DFT results

* BaSrNi2Zn2Si2Ge2 [C222], 1 + 1 superlattice: PET-OMat-S (machine-learned potential) bulk modulus B 68 GPa
* MoPt2Co [Cmcm]: SOGGA11 DOS within ~0.4 eV of E_F 1.063 states/eV per atom, spin polarization near the Fermi level -14.70 %, largest local magnetic moment (spin contribution) 0.641 μ_B
* hexagonal MnB2 [P6/mmm, No. 191]: DFT (PBEsol) (remark: not the ground state) calculated density 5.779 g/cm3, mean nearest-neighbor separation 1.890 Å, cell length a 2.972 Å, lattice parameter c 2.875 Å, mean bond length at the Mn site for 12-fold coordination 2.239 Å; vs experiment: density 5.37 g/cm³ (X-ray density), a = 3.009, c = 3.037 Å (hexagonal)
* monoclinic MgZn3Hg2TeSSe4 [Cm, No. 8], 1 + 1 superlattice: PET-OMAD-S (machine-learned potential) enthalpy of formation -0.54 eV/atom
* orthorhombic Zr2SnPt [Amm2, No. 38], 3 + 3 superlattice: HSE12s theoretical band-gap energy 0.00 eV
* tetragonal LiPdCu6 [P4/mmm, No. 123], 1 + 1 superlattice: DFT (PBEsol) DOS within ~0.4 eV of E_F 0.281 states/eV per atom, VRH shear modulus G 54.54 GPa, VRH-averaged elastic modulus E 144.7 GPa, Poisson's ratio (Hill) 0.327, longitudinal acoustic velocity (polycrystalline average) 4.937 km s⁻¹, polycrystalline shear wave velocity 2.504 km s⁻¹
* orthorhombic InGaBiAs [Pmm2, No. 25], 3 + 3 superlattice: r2SCAN meta-GGA mean bond length at the Ga site for 4-fold coordination 2.637 Å
* monoclinic MnPtSe2S2 [Cm, No. 8], 1 + 1 superlattice: r²SCAN+rVV10 calculated density 6.549 g/cm3, mean nearest-neighbor separation 2.417 Å, cell length a 12.53 Å, b 3.566 Å, lattice parameter c 6.131 Å, β (conventional cell) 119.0 °
* 3R-MoSe2: rev-vdW-DF2 enthalpy of formation -0.68 eV/atom; vs experiment: MoSe2 (P63/mmc): formation enthalpy -234.2 kJ/mol (powder, 298.15 K, fluorine-combustion calorimetry)
* Cu10AlIn [P-62m], 1 + 1 superlattice: DFT (PBEsol) DOS within ~0.4 eV of E_F 0.282 states/eV per atom
* orthorhombic LaWFe [Imma, No. 74]: r²SCAN-L (remark: doubtful: it includes the strain energy of another functional's geometry) enthalpy of formation 0.46 eV/atom
* half-Heusler TmPdSb: HSE12 (remark: doubtful: the run may have ended in a false, metastable or unconverged electronic or spin state) DOS within ~0.4 eV of E_F 1.419 states/eV per atom, spin polarization near the Fermi level -93.32 %, largest local magnetic moment (spin contribution) 1.847 μ_B
* cubic MgCoNiIn [F-43m, No. 216]: r2SCAN meta-GGA (remark: doubtful) V/N 14.6 A^3/atom
* galena (PbS) [Fm-3m]: SevenNet-0 (machine-learned potential) longitudinal acoustic velocity (polycrystalline average) 3.304 km s⁻¹, polycrystalline shear wave velocity 1.764 km s⁻¹, elastic Debye temperature θ_D 195.2 K; vs experiment: longitudinal speed of sound 3.75 km/s (298 K), transverse speed of sound 1910 m/s, or 1.91 km/s (NaCl type), Debye temperature 227 K (cubic, single crystal)
* rhombohedral ZrTiSe2H2Br2 [R3m, No. 160], 2 + 2 superlattice: r²SCAN+D3(BJ) enthalpy of formation -1.24 eV/atom
* tetragonal ordered Cd0.5Hg0.5S [P4/nmm, No. 129], 4 + 4 superlattice: HSE06 hybrid DFT theoretical band-gap energy 0.00 eV
* Mn2NiPdAl4 [Pmmm], 1 + 1 superlattice: DFT (PBEsol) calculated density 6.213 g/cm3, mean nearest-neighbor separation 2.548 Å, cell length a 2.810 Å, b 5.624 Å, lattice parameter c 6.476 Å, mean bond length at the Pd site for 12-fold coordination 2.663 Å
* monoclinic Na2RhSbSe4 [P2_1/m, No. 11], 2 + 2 superlattice: PET-OMat-S (machine-learned potential) enthalpy of formation -0.63 eV/atom
* trigonal Hg3ZnSeSTe2 [P3m1, No. 156], 1 + 1 superlattice: WC enthalpy of formation -0.23 eV/atom
* tetragonal ScTi3P2 [I4mm, No. 107]: r2SCAN meta-GGA V/N 15.6 A^3/atom
* tetragonal ordered InAs0.5P0.5 [P4/nmm, No. 129], 2 + 2 superlattice: HSE06 hybrid DFT theoretical band-gap energy 0.00 eV
* Pb2SeS [R-3m], 1 + 1 superlattice: WC VRH shear modulus G 32.47 GPa, VRH-averaged elastic modulus E 82.67 GPa, Poisson's ratio (Hill) 0.273, longitudinal acoustic velocity (polycrystalline average) 3.619 km s⁻¹, polycrystalline shear wave velocity 2.022 km s⁻¹, elastic Debye temperature θ_D 222.1 K
* PtNiGe [P4/nmm]: LAK (remark: doubtful: it includes the strain energy of another functional's geometry) enthalpy of formation -0.32 eV/atom
* tetragonal Ru2Co2Cu2AlGa [P4mm, No. 99], 1 + 1 superlattice: PBEsol+SOC net spin moment 0.41 μB/atom
* cubic ordered Hf0.5Ti0.5Cr2 [F-43m, No. 216], 1 + 1 superlattice: r2SCAN meta-GGA elastic Debye temperature θ_D 403.9 K
* hexagonal AgCu6In [P-6m2, No. 187]: PET-MAD-S 1.6 (machine-learned potential) bulk modulus B 117 GPa
* tetragonal Sc2Ag2Cu2InGa [P-4m2, No. 115], 1 + 1 superlattice: HSE06 hybrid DFT bulk modulus B 97 GPa
* Zr4Co4NiPd [Pmmn], 2 + 2 superlattice: r2SCAN meta-GGA V/N 15.4 A^3/atom
* tetragonal ordered Hf0.5Ti0.5V3 [P4mm, No. 99], 1 + 1 superlattice: HSE06 hybrid DFT theoretical band-gap energy 0.00 eV
* rhombohedral ZnHfO3 [R3c, No. 161]: HSE06+BSE n(589 nm) with excitonic effects 2.094
* tetragonal ZrTiPt2Ni2Cd2 [P-4m2, No. 115], 1 + 1 superlattice: AM05 (remark: doubtful: it includes the strain energy of another functional's geometry) enthalpy of formation -0.46 eV/atom
* trigonal LaAgCdP2 [P3m1, No. 156]: BEEF-vdW harmonic average of the effective mass of holes over crystal directions 0.289 m_e